r2SCAN+rVV10 run on BaSrAgBi in F-43m finished: volume = 34.3 Å³ per atom
MACE-MPA-0+D3(BJ) (machine-learned potential) run on Ge₂S₃H₂ in R3̄, external pressure of 4.5 GPa finished: volume = 16.7 Å³ per atom
r2SCAN run on LaCoGe in P4/nmm (remark: doubtful: it relaxed to a cell whose proportions differ from the given one's by over 8%) finished: volume = 21.1 Å³ per atom; vs experimental value: volume 20.60 Å³/atom (diffraction)
MACE-MPA-0 (machine-learned potential) run on Hf₂Nb₂WC₅ in R3m, (0001) plane strained biaxially by -0.8% finished: volume = 11.5 Å³ per atom
MACE-MPA-0 (machine-learned potential) run on Ti₃Rh₂Cu₂Al in Pmm2, (001) plane strained biaxially by +0.8% finished: volume = 14.7 Å³ per atom
r2SCAN run on NbW in Amm2, -0.8% [001] uniaxial strain finished: volume = 16.8 Å³ per atom
r2SCAN run on ordered Ga₀.₂Al₀.₈As in I4̄m2, +2% [110] uniaxial strain finished: volume = 23.0 Å³ per atom
HSE06 run on Y2TaP3O in Immm finished: volume = 19.7 Å³ per atom